Calculated properties

[PBE+D3(BJ)] Mo4S3Se3Te2 [Pm, no. 6]: unit-cell parameter a = 5.668 Å, lattice parameter b = 3.282 Å, c-axis length = 12.77 Å, calculated density = 6.798 g/cm^3, average nearest-neighbor distance ⟨dNN⟩ = 2.485 Å, ∠(a, c) of the conventional cell = 90.64 deg
[GGA-PBE] Ge5SiN8 [F-43m, no. 216]: electron band mass = 0.39 m_0
[r2SCAN meta-GGA] In6Sb5N [P31m, no. 157], (0001) plane strained biaxially by -2.4%: εzz (z normal to the (0001) plane) = 1.287 %
[MACE-MPA-0 (machine-learned potential)] Sn3C2Ge [C222_1, no. 20]: lowest optical-branch frequency at the BZ center (negative for an imaginary mode) = 70.00 cm^-1
[PET-OMat-S (machine-learned potential)] Hf2S2SeTe [Pm] (remark: doubtful: it includes the strain energy of another functional's geometry): formation energy per atom = -1.12 eV/atom
[PET-OMat-S (machine-learned potential)] cubic Laves phase NbCr2, (111) plane strained biaxially by -2%: mean atomic volume = 13.8 Å3/atom [measured: unstrained NbCr2 (Fd-3m): volume 14.13 Å³/atom (diffraction)]
[HSE06@PBE] LiH [Fm-3m, no. 225], ε_[111] = +2%, uniaxial: calculated Eg^dir = 3.994 eV
[GGA-PBEsol] Zn5S4Se [R3m, no. 160]: mean atomic volume = 19.9 Å3/atom
[GGA-PBE] Mg4Zn3O7 [R3m], at 2 GPa: orientationally averaged effective hole mass (harmonic average) = 1.228 m_0
[PBE+U] Ba2VGaO5 [Ima2, no. 46]: net magnetic moment μ = 0.00 μ_B/atom
[PET-OMat-S (machine-learned potential)] CuCdS2 [P-4m2, no. 115]: formation energy per atom = -0.34 eV/atom
[GGA-PBE] LiNbSe3 [C2/c, no. 15]: DOS within ~0.4 eV of EF = 0.290 states/eV per atom
[GGA-PBEsol] Sb2OS2, isolated sheet, uniaxially strained in-plane by +2.4%, normal to a shortest lattice vector: CBM depth below vacuum = 3.46 eV
[GGA-PBEsol] CdCl2, isolated sheet: in-plane ⟨Y2D⟩ = 27.11 N/m
[r2SCAN meta-GGA] Ti3SnO8 [Immm, no. 71]: formation energy per atom = -2.93 eV/atom
[DFT-LDA] GeSi2O6 [C2, no. 5], ε_[001] = -1.2%, uniaxial: E(ε) − E(0) = 0.568 meV/atom, uniaxial tensile stress (negative in compression) = -1.290 GPa
[GLLB-SC] ScGa2AlO6 [R3, no. 146], ε_[0001] = +1.2%, uniaxial: calculated bandgap energy = 6.85 eV
[rev-vdW-DF2] Mo4Se7Te [Cm, no. 8], [001] axis strained by +2%, remaining dimensions unchanged: orientationally averaged effective hole mass (harmonic average) = 1.037 m_0, E(ε) − E(0) = 4.010 meV/atom, uniaxial tensile stress (negative in compression) = 3.135 GPa
[rev-vdW-DF2] PtMoSe4 [P3m1, no. 156]: unit-cell parameter a = 3.550 Å, c-axis length = 11.79 Å, calculated density = 7.832 g/cm^3, average nearest-neighbor distance ⟨dNN⟩ = 2.544 Å
[B3LYP] rock-salt YN [Fm-3m], -0.8% uniaxial strain along [110]: calculated bandgap energy = 1.60 eV [measured: unstrained YN (Fm-3m): band gap 1.5 eV]
[r2SCAN meta-GGA] LiCrSi2O6 [C2/c, no. 15], collinear AFM, moments changing sign from one (001) plane to the next: net magnetic moment μ = 0.00 μ_B/atom
[GGA-PBEsol] HfZrO4 [Cmmm, no. 65] (remark: without LO-TO splitting): maximum zone-center phonon frequency (no LO-TO splitting) = 784 cm^-1
[PBE+D3] GaPb [C2/m, no. 12], lattice fixed to that of AlPb: DOS within ~0.2 eV of EF = 0.411 states/eV per atom, average Fermi velocity = 11.13 10⁵ m/s
[GGA-PBE] zinc-blende GaN [F-43m], +2.4% biaxial strain in the (110) plane: mean atomic volume = 12.3 Å3/atom [measured: unstrained GaN (P63mc): volume 11.52 Å³/atom (diffraction)]